DFT results

According to DFT (LDA), a (001)-oriented rock-salt PbTe surface (Fm-3m) (13.1 Å slab) has a calculated band gap of 1.04 eV. Measurements on bulk PbTe (Fm-3m) find a band gap of 0.32 eV (direct).
At the DFT (PBEsol) level, wolframite-type ScTaO4 shows a calculated band gap of 4.01 eV.
At the DFT (PBE) level, a (0001) film of Al (≈7-Å-thick layer) shows a calculated band gap of 0.00 eV.
At the LAK level, zinc-blende GaP shows a calculated band gap of 2.32 eV. Experimentally, it has a band gap of 2.27 eV (zincblende, 300 K, indirect).
At the DFT (PBEsol) level, a (11-20) film of MnSb (about 8 Å thick, with titanium in place of the outermost manganese) shows a calculated band gap of 0.00 eV.
At the HSE06@PBE level, a (111)-oriented vacancy-ordered double perovskite Cs2TeCl6 surface (18.1 Å slab) shows a calculated band gap of 3.48 eV. As measured, bulk Cs2TeCl6 (Fm-3m) has an optical gap of 2.51 eV (powder, optical absorption edge).
At the PW91 level, a (010) film of PtZnGa8 (about 12 Å thick (on the ordered crystal's own axes), with Si for the outermost Ga) shows a calculated band gap of 0.00 eV.
According to DFT (r2SCAN), a (110)-oriented RuRhAl2 surface (P4/mmm) (8.4 Å slab) has a calculated band gap of 0.00 eV.